First-principles data

ordered CdTe0.75Se0.25 in I-42m, (102) facet
functional: r2SCAN
surface energy: 0.29 J/m2

B3 beryllium telluride
functional: derived from a search for surface states (r2SCAN+rVV10)
share of the crystal's semilocal gap that the face keeps: 85 %

Zr4N5H in I4, (130) facet
functional: r2SCAN
remark: on (130), N next to Zr, H to N
energy of NH3's fragments side by side in r2SCAN: -1.24 eV

YMg2 in Cmcm
functional: r2SCAN
formation energy: -0.09 eV/atom
expt.: YMg2 (P63/mmc): formation enthalpy = -36.01 kJ/mol (calorimetry)

Li2HgSiTe2S2 in C2
functional: r2SCAN
volume: 25.1 Å³/atom

FeAl31O48 in P1
functional: r2SCAN
formation energy: -3.15 eV/atom

K2LaSb4O12Cl in R-3
functional: r2SCAN+rVV10
volume: 16.8 Å³/atom

HfMnAs2 in P3m1, (11-20) facet
functional: r2SCAN
work function: 4.85 eV

RbLi2Sc3O6 in P-3m1
functional: HSE06
calculated band gap: 5.06 eV

Sc3AsTe in Pnma
functional: r2SCAN
net magnetic moment: 0.00 μB/atom

Y5Bi2InS12 in C2/c
functional: HSE06
volume: 25.8 Å³/atom

LuCo4B4 in P4_2/n
functional: r2SCAN
shear modulus: 120 GPa
Young's modulus: 306 GPa

ordered Hg0.25Zn0.75S in Pmn2_1
functional: r2SCAN+rVV10
volume: 20.7 Å³/atom

Pd8Zr27N24 in R32
functional: r2SCAN
formation energy: -1.66 eV/atom

Ba6BiAl(BO3)6 in R-3
functional: r2SCAN+rVV10
bulk modulus: 92 GPa

TaMnAl in Cmcm, (130) surface
functional: r2SCAN
surface energy: 2.33 J/m2

Hf2TaOs4In in P4/mmm
functional: r2SCAN
volume: 16.6 Å³/atom

Cu2Ge3Te2I4 in P-3m1
functional: r2SCAN
volume: 30.0 Å³/atom

YZrGe2 in Amm2
functional: r2SCAN+rVV10
mean energy of a set of vacancies: 1.93 eV

Ga7As5Se3 in P213
functional: r2SCAN+rVV10
shear modulus: 37 GPa
Young's modulus: 92 GPa

ThRu3 in P6_3/mmc
functional: r2SCAN
shear modulus: 61 GPa
Young's modulus: 161 GPa

Pr8CoV3O16(AsO4)4 in Cm
functional: r2SCAN
remark: 4f levels left out
calculated band gap: 1.10 eV

Hf2TiNb4C5 in P3m1
functional: r2SCAN
bulk modulus: 239 GPa

CsCuHfTe3 in Cmcm
functional: HSE06
calculated band gap: 0.32 eV

HfTa2B2C2 in P-6m2
functional: r2SCAN
formation energy: -0.83 eV/atom

BaNiO3 (barium nickelate) in R-3m
functional: r2SCAN+U
volume: 12.9 Å³/atom
expt.: BaNiO3 (P63mc): volume = 13.20 Å³/atom (diffraction)

SbAsTeSeS in P2_1/c
functional: HSE06+D3
volume: 25.8 Å³/atom

Ba4NiO6 in R-3c, (10-11) surface, no spin
functional: r2SCAN+rVV10
surface energy: 1.00 J/m2

BaSc2Se4 in Cmcm
functional: PBEsol
calculated band gap: 0.40 eV

Ni8GeSi7 in P-1, (01-1) surface, no spin
functional: r2SCAN
work function: 4.67 eV

Ni2GeSe in Pmma
functional: r2SCAN+rVV10
shear modulus: 48 GPa
Young's modulus: 128 GPa

Rb2PbBr4 in Pbam
functional: r2SCAN+rVV10
net magnetic moment: 0.00 μB/atom